LDA gives CCl3F3Si (#12) (at a pressure of 1 GPa) a theoretical direct gap E_g,dir of 5.485 eV. HSE06@PBE gives Si2GeO6 (#21) a theoretical direct gap E_g,dir of 6.711 eV. PBEsol gives ordered NbBr3.5Cl0.5 (#8) a theoretical direct gap E_g,dir of 0.824 eV. optB88-vdW predicts that PbGe6Se3Te4 (#160) has a theoretical direct gap E_g,dir of 0.700 eV. HSE06 predicts that KNbO3 (#221) has a theoretical direct gap E_g,dir of 3.581 eV. PBEsol predicts that K4Pt2Te3Se (#8) has a theoretical direct gap E_g,dir of 1.127 eV. MGGAC gives Bi2S3 (P31c) a theoretical direct gap E_g,dir of 1.779 eV. As measured, Bi2S3 (Pnma) has a smallest direct gap of 1.7 eV (electrodeposited film). GLLB-SC gives Na3Ba3Sb2Bi (#189) (at a pressure of 3 GPa) a theoretical direct gap E_g,dir of 1.601 eV. HSE06 gives Hf4ZrSnN8 (#38) (-1.2% uniaxial deformation along [010]) a theoretical direct gap E_g,dir of 1.375 eV. PBEsol gives K2CdSnBr6 (#146) a theoretical direct gap E_g,dir of 2.160 eV. HSE06+D3(BJ) gives C8H9NSe (#2) a theoretical direct gap E_g,dir of 2.955 eV. optB88-vdW predicts that SnAs4Se7 (#164) has a theoretical direct gap E_g,dir of 0.222 eV. evGW@r2SCAN predicts that Sn2Ge5Se3Te4 (#8) (+3% (100) biaxial strain) has a theoretical direct gap E_g,dir of 0.276 eV. evGW0@r2SCAN predicts that Si2PN3 (P21) (on the lattice of Ge2PN3) has a theoretical direct gap E_g,dir of 3.031 eV and a median of the energy distribution of optical transitions of 6.803 eV. r2SCAN+D3(BJ) predicts that C10H8As3O6Ta (#5) has a theoretical direct gap E_g,dir of 1.870 eV. LDA gives B8 MgTe a theoretical direct gap E_g,dir of 1.775 eV. In experiments on MgTe (F-43m), the band gap is 3.6 eV. r2SCAN+D3(BJ) gives C6H14O5 (#5) (at a pressure of 3 GPa) a theoretical direct gap E_g,dir of 6.788 eV. DD-r2SCANH gives CsCaSbCl6 (P312) (+0.5% biaxial strain in the (0001) plane) a theoretical direct gap E_g,dir of 6.001 eV and a median of the energy distribution of optical transitions of 10.79 eV. HSE06+D3 gives CS2 (Pa-3) (-0.8% biaxial strain in the (001) plane) a theoretical direct gap E_g,dir of 4.452 eV, an elastic strain energy of 0.126 meV atom⁻¹ and an average in-plane normal stress (+ tensile, − compressive) of -0.024 GPa. HSEsol predicts that MgCu2TiSe4 (#82) has a theoretical direct gap E_g,dir of 2.247 eV. DD-PBE0 predicts that ScAu3O6 (#2) has a theoretical direct gap E_g,dir of 2.233 eV. HISS gives C20H18F2N2O4 (#2) a theoretical direct gap E_g,dir of 2.527 eV. HSE06 predicts that In2PbZrO6 (#146) has a theoretical direct gap E_g,dir of 4.120 eV and a median of the energy distribution of optical transitions of 8.062 eV. r²SCAN predicts that Cs4Mg2Cd2Sb3As (#42) has a theoretical direct gap E_g,dir of 0.679 eV.